1. lanthanum sulfide (La2S3) [Cmcm]: r2SCAN+rVV10 volume 26.6 Å³ per atom [observed: La2S3 (Pnma): volume = 25.78 Å³/atom (diffraction)]
2. ZnSiF6 [R-3]: r²SCAN formation energy -3.12 eV per atom
3. cesium zinc cobalt telluride (Cs2ZnCo2Te4) [P42/nnm]: r2SCAN+rVV10 largest atomic moment 2.25 μB, magnetisation 0.00 T, lead of parallel spins over the best other order -123 meV per magnetic atom
4. Gd-Au compound GdAu2 [Fddd]: r²SCAN shear modulus 30 GPa, Young's modulus 81 GPa
5. RaSrSF2 [P4/nmm]: HSE06 calculated band gap 3.82 eV
6. Li2AlO2F [P-3m1]: r²SCAN volume 8.0 Å³ per atom
7. LaBiI6 [P-6]: r2SCAN+rVV10 formation energy -1.08 eV per atom
8. K-Au-Sn compound K3AuSn4 [Pmmn]: GLLB-SC calculated excess of the least direct gap over the band gap in GLLB-SC 0.16 eV